Simulation summary

- trigonal S (P3221): PBE (remark: doubtful) cell volume per atom 34.0 Å^3/atom; vs lab value: S (Fddd): volume 26.15 Å³/atom (293 K, diffraction)
- Ni2AgSn (Fm-3m): LDA lowest zone-centre optic mode frequency (negative when imaginary) 153.2 1/cm
- cubic perovskite PbSnO3 (Pm-3m): revPBE cell volume per atom 14.3 Å^3/atom; vs lab value: PbSnO3 (Fd-3m): volume 15.39 Å³/atom (diffraction)
- TmLa (P-6m2): PBE lattice parameter a 3.733 Å, cell parameter along the c axis 5.977 Å, theoretical density 7.088 g/cm³, mean NN distance 3.685 Å, minimum first-shell distance around La 3.685 Å, maximum first-shell La–neighbour separation r_max 3.733 Å
- hexagonal CrN2Zr (P-6m2): LAK (remark: doubtful: it includes the strain energy of another functional's geometry) formation energy from the elements -0.64 eV/atom
- 4H-S2Sn: PET-OMat-S+D3(BJ) (machine-learned potential) cell volume per atom 22.7 Å^3/atom
- orthorhombic CoMnNi2 (Pmmm), -3% uniaxial deformation along [100]: LDA net magnetization 0.00 μ_B/atom
- trigonal CeCuHSi (P-3m1): PBE lowest zone-centre optic mode frequency (negative when imaginary) 107.3 1/cm
- CsCl-type LaHg (Pm-3m): PBE+rVV10L (remark: without LO-TO splitting) highest Γ-point phonon frequency 76 1/cm
- cotunnite HfO2 (Pnma), (010) plane strained biaxially by -1%: LDA cell volume per atom 9.4 Å^3/atom; vs lab value: unstrained HfO2 (P21/c): volume 11.53 Å³/atom (diffraction)
- rhombohedral Fe4MgNiO8 (R3m): r2SCAN (remark: not the ground state) lattice parameter a 5.971 Å, cell parameter along the c axis 14.50 Å, theoretical density 4.833 g/cm³, mean NN distance 1.955 Å
- fcc Au: revPBE C44 23.61 GPa, ν_VRH 0.437, speed of sound (longitudinal, polycrystalline) 2.889 km s⁻¹, shear sound speed (polycrystalline) 0.969 km s⁻¹, θD from elastic constants 124.5 K; vs lab value: C44 42.6 GPa (single crystal, 300 K), Poisson's ratio 0.42 (fcc, as drawn), longitudinal speed of sound 3.2 km/s (typical value), transverse speed of sound 1.2 km/s (approximate), Debye temperature 162 K (fcc)
- orthorhombic AsGaInSb (Pmm2): r2SCAN formation energy from the elements -0.28 eV/atom
- HfTiO4 (C2), -2% biaxial strain in the (001) plane: B3LYP calculated minimum vertical band gap 4.473 eV
- tetragonal CdGePbS4 (I-4), (001) plane strained biaxially by -1.2%: PBEsol cell volume per atom 27.2 Å^3/atom
- Nb2MoWFe8 (P3m1), on the lattice of Hf2MoWFe8: PBEsol (remark: doubtful) DOS near EF (about ±0.4 eV) 1.234 states/eV per atom, spin polarisation near the Fermi level 6.77 %, largest single-site spin moment (m_max) 1.317 Bohr magnetons
- trigonal IPZn2 (P3m1): PBE+D3(BJ) lowest zone-centre optic mode frequency (negative when imaginary) 43.29 1/cm
- rhombohedral AlGaO3 (R32), (0001) plane strained biaxially by -1%: PBEsol elastic strain energy 3.214 meV per atom, mean in-plane normal stress in the tension-positive convention -5.274 GPa
- monoclinic NiO4Te (P21/c): PBE+U formation energy from the elements -1.42 eV/atom
- trigonal HfN2Nb (P-3m1), fixed HfZrN2 cell: PBE calculated band gap Eg 0.00 eV
- tetragonal Cr2Hf2N5Zr (I4/mmm): rSCAN (remark: doubtful: it includes the strain energy of another functional's geometry) formation energy from the elements -1.50 eV/atom
- FeS, 2D sheet, uniaxially strained in-plane by +0.75%, normal to a shortest lattice vector: r2SCAN workfunction 4.91 eV
- trigonal CdO2Zn (P3m1), +4.5% shear deformation between [0001] and [1-100]: PBE0 (remark: doubtful: it includes the strain energy of another functional's geometry) elastic strain energy 2.275 meV per atom
- trigonal CdMgO4Zn2 (P3m1), uniaxially strained by +2% along [11-20], zero transverse strain: PBE hole conductivity effective mass (directional harmonic mean) 0.648 m_0, elastic strain energy 2.350 meV per atom, tension-positive uniaxial stress 3.048 GPa